First-principles data

Q: What does r²SCAN give for SrScAgTe3 (Cmcm)?
A: The volume is 29.5 Å³/atom.

Q: What does GGA-PBEsol give for Ga₆PSb₄As (C2, #5)?
A: The volume is 25.9 Å³/atom.

Q: What does GGA-PBEsol give for Na₂Fe₂OSe₂ (I4/mmm, #139)?
A: The volume is 16.8 Å³/atom.

Q: What does LDA give for Sr₂HfZrO₆ (P4/m, #83)?
A: The volume is 13.3 Å³/atom.

Task: estimate the MACE-MPA-0 (machine-learned potential) result for CoGeTe (Pbca, #61).
Answer: volume 18.1 Å³/atom

Q: What does GGA-PBEsol give for HfZr₃Ni₄Ge₄ (Pm, #6)?
A: The volume is 15.2 Å³/atom.

Task: estimate the GGA-PBEsol result for HfTi₂Ru₆Fe₃C₃ (C2/m, #12).
Answer: volume 12.0 Å³/atom

Q: What does GGA-PBEsol give for HfVO₄ (I4₁md, #109)?
A: The volume is 11.1 Å³/atom.

Q: What does HSE12s give for TiW₅AlCu (Pmm2, #25)?
A: The volume is 15.0 Å³/atom.

Task: estimate the r²SCAN result for CsO4Br (I41/amd).
Answer: volume 20.2 Å³/atom
Measurements on it find a volume of 20.42 Å³/atom (diffraction).

Task: estimate the MACE-MPA-0 (machine-learned potential) result for RbEuS₂ (R-3m, #166).
Answer: volume 30.1 Å³/atom
In the lab, it shows a volume of 28.12 Å³/atom (293 K, diffraction).

Q: What does r²SCAN give for CdHg5S3Se3 (Cm)?
A: The volume is 27.8 Å³/atom.

Task: estimate the HSE result for Cd₄Hg₂S₃Te₃ (Cm, #8).
Answer: volume 30.3 Å³/atom

Task: estimate the HSE12s result for Ag₄Au₄Sn (Imm2, #44).
Answer: volume 18.2 Å³/atom

Task: estimate the rev-vdW-DF2 result for SrIr₂In₂ (Fmmm, #69).
Answer: volume 22.6 Å³/atom

Q: What does rVV10 give for Hf4Te5S3 (Cm)?
A: The volume is 28.7 Å³/atom.

Q: What does r2SCAN+SOC give for TaSn2 (I4/mcm)?
A: The volume is 22.3 Å³/atom.
Measurements on TaSn2 (Fddd) find a volume of 22.04 Å³/atom (diffraction).

Q: What does r²SCAN give for V₂Mo₂C₃ (C2/m, #12)?
A: The volume is 10.6 Å³/atom.

Task: estimate the GGA-PBEsol result for CsK₂HSe₂O₈ (Cm, #8).
Answer: volume 17.2 Å³/atom

Q: What does MACE-MPA-0 (machine-learned potential) give for Mn₃NiSn₈ (P422, #89) (remark: not the ground state)?
A: The volume is 20.2 Å³/atom.

Task: estimate the r²SCAN result for HfTi4N5 (I4/mmm).
Answer: volume 10.0 Å³/atom

Task: estimate the PET-OMAD-S (machine-learned potential) result for Sc4Ir2Rh (R-3m).
Answer: volume 18.2 Å³/atom

Task: estimate the GFN1-xTB (tight binding) result for Pb₆Te₃Se₂S (Pmm2, #25).
Answer: volume 27.8 Å³/atom

Q: What does rVV10 give for Cu₂TiTe₃ (P2₁/m, #11)?
A: The volume is 24.9 Å³/atom.
In experiments on Cu2TiTe3 (C2/m), the volume is 23.34 Å³/atom (diffraction).

Q: What does r²SCAN give for Ti3Ga (Pm-3m)?
A: The volume is 16.1 Å³/atom.
In the lab, Ti3Ga (P63/mmc) shows a volume of 16.54 Å³/atom (diffraction).

Q: What does SG4 give for ZnSnBiSb (Cc)?
A: The volume is 32.3 Å³/atom.

Task: estimate the GGA-PBEsol result for SrLaAu₃ (Cmcm, #63).
Answer: volume 25.8 Å³/atom

Task: estimate the r2SCAN+rVV10 result for Bi2SSe2 (Pnma).
Answer: volume 27.0 Å³/atom

Task: estimate the GGA-PBEsol result for AgCuF6 (R-3).
Answer: volume 13.4 Å³/atom

Q: What does MACE-MPA-0 (machine-learned potential) give for KAs₂ (C2/m, #12)?
A: The volume is 29.2 Å³/atom.

Q: What does r²SCAN give for Hf₂BN (Cmcm, #63)?
A: The volume is 12.3 Å³/atom.

Task: estimate the GGA-PBEsol result for Fe4CoSi (P4/mmm).
Answer: volume 10.7 Å³/atom